Computed values

Y2In3Ga3N8 [No. 156]
functional: DFT-PBEsol
remark: doubtful
static relative permittivity: 13.5

Rb3KH4 [No. 221]
functional: r2SCAN+D3(BJ)
static relative permittivity: 7.7

SrV2O6 [No. 12]
functional: r2SCAN+D3(BJ)
static relative permittivity: 22.7

BaO4I2 [No. 68]
functional: DFT-r2SCAN
static relative permittivity: 7.7

LaAuO2 [No. 166]
functional: DFT-PBEsol
static relative permittivity: 13.3

SrAgO2 [C2/m]
functional: DFT-PBEsol
remark: doubtful
static relative permittivity: 19.1

Lu2OSeF2 [R-3m], +1% biaxial strain in the (11-20) plane
functional: DFT-PBEsol
static relative permittivity: 16.3

Cs2AcLaTeS3 [No. 6]
functional: DFT-PBEsol
static relative permittivity: 13.9

Cs2NaInH6 [Fm-3m], at 1.5 GPa
functional: r2SCAN+D3(BJ)-ATM
static relative permittivity: 8.7

half-Heusler HfRhSb [F-43m]
functional: DFT (LDA)
static relative permittivity: 21.3

Mg2SiTeSe3 [Cm]
functional: DFT-r2SCAN
static relative permittivity: 7.4

Sr2PtSe [P4/mmm]
functional: DFT-PBEsol
remark: doubtful
static relative permittivity: 17.1

MgPbCdO2ICl [No. 8]
functional: DFT-PBEsol
static relative permittivity: 15.4

LiAgF2 [No. 194]
functional: DFT-r2SCAN
static relative permittivity: 11.7

Rb3TaSe2Po2 [No. 42]
functional: DFT-PBEsol
static relative permittivity: 8.3

GaAl3PAs3 [No. 156]
functional: DFT-PBEsol
remark: doubtful
static relative permittivity: 12.1

Rb4KH5 [R-3m]
functional: r2SCAN+D3(BJ)-ATM
static relative permittivity: 7.2

TiNiSi [No. 216]
functional: DFT-PBEsol
remark: doubtful
static relative permittivity: 27.6

Sr2TaNbO7 [Cm]
functional: DFT-PBEsol
static relative permittivity: 10.6

Tl2PbGeBr6 [No. 146]
functional: DFT-r2SCAN
static relative permittivity: 22.9

BaCa2PBi [No. 99]
functional: DFT-PBEsol
remark: doubtful
static relative permittivity: 15.4

BaCaBiF [No. 129]
functional: DFT-PBEsol
remark: doubtful
static relative permittivity: 17.4

GaAl4P5 [No. 82]
functional: DFT-PBEsol
static relative permittivity: 10.9

CaMg5P4 [No. 164]
functional: DFT-r2SCAN
static relative permittivity: 17.0

KGeO6I [P312]
functional: DFT-PBEsol
static relative permittivity: 7.4

RbBrCl2 [No. 166]
functional: DFT-PBEsol
static relative permittivity: 9.8

La2ZnTiO6 [R-3]
functional: DFT-r2SCAN
static relative permittivity: 68.8
experimental value: La(Zn0.5Ti0.5)O3 (alloy, P21/c): static permittivity = 34 (ceramic, at 10 GHz)

SrAl2O4 [No. 5]
functional: DFT-r2SCAN
static relative permittivity: 10.7

Rb2Cd2SnTe4 [No. 12]
functional: DFT-PBEsol
static relative permittivity: 23.4

zinc-blende BeSe [No. 216], (001) plane strained biaxially by -0.5%
functional: DFT-PBEsol
static relative permittivity: 7.7

Pb2O3 [No. 14], at 12 GPa
functional: DFT-PBEsol
remark: doubtful
static relative permittivity: 27.6
experimental value: Pb2O3 (P21/c) at ambient pressure: static permittivity = 15 (powder, 300 K, dielectric measurement)

Mg2CdZnTe4 [No. 115], (110) plane strained biaxially by +3%
functional: DFT-r2SCAN
static relative permittivity: 9.2